{"compound": "tetragonal Pd2GdNaF8", "space_group": "I422, no. 97", "method": "DFT (r2SCAN)", "volume per atom [Å³/atom]": 13.5}
{"compound": "hexagonal SnPtSr", "space_group": "P-62m, no. 189", "method": "DFT (r2SCAN)", "volume per atom [Å³/atom]": 24.1, "lab value": "SnPtSr (Pnma): volume = 23.97 Å³/atom (diffraction)"}